Simulation summary

compound	case	theory	remark	calculated band gap [eV]	experiment
WZ indium(III) arsenide	+2.25% shear strain between [0001] and [1-100]	SCAN	doubtful: the gap is so narrow that the bands may be crossed or inverted	0.0	InAs (wurtzite, P63mc): band gap = 0.48 eV (nanostructure, 10 K, polarized photocurrent spectroscopy)